As measured, ZnGeN2 (Pna21) has a volume of 11.40 Å³/atom (diffraction). We ran revPBE on ZnGeN2 (Ima2) and found that its volume is 14.3 Å³/atom.
When ordered In0.5Ga0.5P (P3m1) (+2% uniaxial strain parallel to [11-20]) is calculated with GFN1-xTB (tight binding), the volume is 24.4 Å³/atom.
Measurements on unstrained CdGa2Te4 (I-4) find a volume of 31.32 Å³/atom (diffraction). When defect chalcopyrite cadmium gallium telluride (-0.75% uniaxial strain parallel to [001]) is calculated with PBE, the volume is 33.4 Å³/atom.
We ran PBEsol on Ga2RhRu (Fm-3m) and found that its volume is 13.4 Å³/atom.
We ran r2SCAN on Au4OS (P-43m) and found that its volume is 20.6 Å³/atom.
We ran MACE-MPA-0 (machine-learned potential) on Rh3Pb2Se2 (R-3m) and found that its volume is 20.6 Å³/atom.
When AlIn2Sb3 (I-4m2) is calculated with PET-OMat-S (machine-learned potential), the volume is 34.3 Å³/atom.
We ran SevenNet-l3i5 (machine-learned potential) on C3Nb4Ta2 (P-3m1) (-0.75% uniaxial strain parallel to [1-100]) and found that its volume is 14.2 Å³/atom.
We ran PBEsol on Al3Co3Nb2 (P-4m2) and found that its volume is 13.5 Å³/atom.
When CHf3N5Nb3 (P4mm) is calculated with r2SCAN, the volume is 11.4 Å³/atom.
We ran LDA on AgBa2Sb (Fm-3m) (ε_biax = +1% in the (110) plane) and found that its volume is 33.4 Å³/atom.
Experiment gives GaF3 (R-3c) a volume of 11.77 Å³/atom (293 K, diffraction). When GaF3 (R-3c) is calculated with LDA, the volume is 10.6 Å³/atom.
When O8TaV3 (Cmmm) is calculated with SevenNet-l3i5 (machine-learned potential), the volume is 10.9 Å³/atom.
In experiments on unstrained ZnTe (P63mc), the volume is 27.59 Å³/atom (diffraction). We ran Stillinger-Weber (force field) on wurtzite ZnTe (P63mc) (-0.5% biaxial strain in the (0001) plane) and found that its volume is 28.2 Å³/atom.
When unstrained Ta2O5 (Pmmm) is measured, the volume is 12.73 Å³/atom (diffraction). When Ta2O5 (Cmmm) (+1% biaxial strain in the (100) plane) is calculated with PBEsol, the volume is 14.0 Å³/atom.
Experiment gives BaF2 (Fm-3m) a volume of 19.86 Å³/atom (diffraction). When cubic barium difluoride (Fm-3m) is calculated with PBE+D3, the volume is 20.4 Å³/atom.
When Bi2PbSnO6 (R-3) is calculated with SevenNet-l3i5 (machine-learned potential), the volume is 16.9 Å³/atom.
We ran PBE+U on BBaFeO4 (Cccm) and found that its volume is 17.1 Å³/atom.
When CoNiO4Pd2 (P2/m) (-3% uniaxial strain parallel to [001]) is calculated with PBEsol, the volume is 10.2 Å³/atom.
When CoMoRe6 (P-6m2) (ε_biax = +2% in the (11-20) plane) is calculated with MACE-MPA-0 (machine-learned potential), the volume is 14.9 Å³/atom.
When Ca2O6TaTi (P4/mmm) (pressurized to 12 GPa) is calculated with PBEsol, the volume is 11.5 Å³/atom.
We ran PBE on ordered Hf0.5Zr0.5Si2 (Pmma) (ε_biax = -0.5% in the (010) plane) and found that its volume is 16.5 Å³/atom.
When Ga3N2Sb (P63mc) is calculated with SevenNet-l3i5 (machine-learned potential), the volume is 16.2 Å³/atom.
When GeHfO6Si (P2) is calculated with SevenNet-l3i5 (machine-learned potential), the volume is 18.3 Å³/atom.